With DFT (PBEsol), we obtain for cubic perovskite RbZnF3 (space group Pm-3m) (remark: without LO-TO splitting) a highest Γ-point phonon frequency of 375 cm^-1.
With PBE+D3, we obtain for a nanosheet of Cd<sub>2</sub>PCl (uniaxial strain of +2.4% in the sheet plane, transverse to the shortest primitive vector) a strain energy per atom of 2.350 meV atom⁻¹ and a uniaxial membrane stress (negative in compression) of 0.786 N/m.
Calculations on tetragonal Rb<sub>2</sub>Sn<sub>2</sub>O<sub>5</sub> (space group P4/mmm) with DFT (r2SCAN) yield a D(E) averaged from about 0.2 eV below to about 0.2 eV above E<sub>F</sub> of 0.068 states/eV per atom.
In the lab, Co (cubic close-packed (fcc), nanocrystalline, Fm-3m) shows an ordered moment of 1.8 μB (film, 21.6 nm, for Co, 300 K, SQUID magnetometry). Calculations on Co (space group Fm-3m) (+1.2% biaxial strain in the (001) plane) with DFT (PBEsol) yield a D(E) averaged from about 0.2 eV below to about 0.2 eV above E<sub>F</sub> of 1.158 states/eV per atom, an average Fermi velocity of 3.729 10⁵ m/s, a spin polarization near E<sub>F</sub> of -74.18 %, a maximum spin magnetic moment on a single atom of 1.641 μB, a strain energy per atom of 2.414 meV atom⁻¹ and an average in-plane normal stress (+ tensile, − compressive) of 3.084 GPa.
Calculations on trigonal W<sub>7</sub>CrN<sub>8</sub> (space group P3m1) with SevenNet-l3i5 (machine-learned potential) yield a G<sub>H</sub> of 125.3 GPa, a Young's modulus E in the Hill approximation of 314.5 GPa, a C<sub>11</sub> of 344.7 GPa, a C<sub>12</sub> of 115.4 GPa, a C<sub>13</sub> of 116.7 GPa and a C<sub>33</sub> of 595.5 GPa.
In experiments on unstrained Ag (P63/mmc), the volume is 17.81 Å³/atom (diffraction). Calculations on hcp Ag (space group P6<sub>3</sub>/mmc) (-1% [0001] uniaxial strain) with PET-OMAD-S (machine-learned potential) yield a mean atomic volume of 16.6 Å³ per atom.
With CHGNet 0.3.0+D3(BJ) (machine-learned potential), we obtain for rhombohedral PI<sub>3</sub> (space group R-3) (under an applied pressure of 2 GPa) a mean atomic volume of 32.6 Å³ per atom.
Calculations on trigonal ordered In<sub>0.5</sub>Al<sub>0.5</sub>N (space group P3m1) with DFT (PBE) (remark: doubtful: it includes the strain energy of another functional's geometry) yield a ΔE relative to Pmn21 of 49.72 meV atom⁻¹.
With DFT (PBE), we obtain for TiSiC2 (space group P3m1) a computed bandgap energy of 1.13 eV.
Calculations on rhombohedral LuAu<sub>3</sub>Al<sub>7</sub> (space group R-3c) with DFT (PBE) yield a D(E) averaged from about 0.4 eV below to about 0.4 eV above E<sub>F</sub> of 0.198 states/eV per atom.
With TPSS, we obtain for orthorhombic Ti<sub>4</sub>CN<sub>3</sub> (space group Cmmm) (+1% equibiaxial strain in (100), other strain components zero) a computed bandgap energy of 0.00 eV.
With DFT (r2SCAN), we obtain for ZrMoSiGe (space group Pmmm) (at 6 GPa) a longest Mo–X distance (X = first-shell neighbor) of 3.035 Å and a volumetric change of -3.736 %.